{"compound": "orthorhombic Ge2HfSiO8", "space_group": "Pmmm", "system": "on the lattice of Ge2TiSiO8", "method": "TPSS", "effective mass of electrons [m₀]": 0.53}
{"compound": "tetragonal PdNi2Cd", "space_group": "P4/mmm", "method": "AM05", "magnetic moment [μB per atom]": 0.25}
{"compound": "Ag2GeS3", "space_group": "Cc", "system": "+3% biaxial strain in the (001) plane", "method": "DFT-HSE06", "computed energy band gap [eV]": 1.43, "measured": "unstrained Ag2GeS3 (Cmc21): band gap 1.98 eV (optical absorption edge)"}
{"compound": "K2TlPO4", "space_group": "Imm2", "method": "DFT-HSE06", "computed energy band gap [eV]": 5.06}
{"compound": "BaCa3O4", "space_group": "Cmmm", "system": "at 4.5 GPa", "method": "DFT-HSE06", "atomic volume [Å³ per atom]": 15.1}
{"compound": "rhombohedral SrCa2Al4O9", "space_group": "R32", "method": "DFT-r2SCAN", "hole effective mass mh* harmonically averaged over directions [m₀]": 1.744}
{"compound": "alpha-cristobalite SiO2", "space_group": "P4_12_12", "method": "HSE06@PBE", "computed energy band gap [eV]": 7.53, "measured": "SiO2 (amorphous, fused silica): band gap 9.0 eV (298 K)"}
{"compound": "rhombohedral Lu2CCl2", "space_group": "R-3m", "system": "+1% uniaxial strain along [1-100]", "method": "rev-vdW-DF2", "remark": "doubtful", "hole effective mass mh* harmonically averaged over directions [m₀]": 0.967}
{"compound": "orthorhombic Pb2MgSbBi", "space_group": "Cmc2_1", "system": "on the lattice of Ca2MgSbBi", "method": "DFT-PBEsol", "GH [GPa]": 14.13, "Young's modulus (Voigt–Reuss–Hill average) [GPa]": 37.80, "polycrystalline Poisson's ratio ν (Hill average)": 0.338, "longitudinal wave velocity of the polycrystalline aggregate [km/s]": 2.579, "polycrystalline shear wave velocity [km/s]": 1.276, "θD^el [K]": 138.1}
{"compound": "orthorhombic K2PdS2", "space_group": "Cmc2_1", "method": "DFT-PBEsol", "atomic volume [Å³ per atom]": 24.3}
{"compound": "orthorhombic TaWAs2", "space_group": "Imm2", "method": "r²SCAN+SOC", "atomic volume [Å³ per atom]": 16.7}
{"compound": "IrSbTe", "space_group": "P213", "system": "+1% biaxial strain in the (111) plane", "method": "DFT-r2SCAN", "effective mass of electrons [m₀]": 0.98}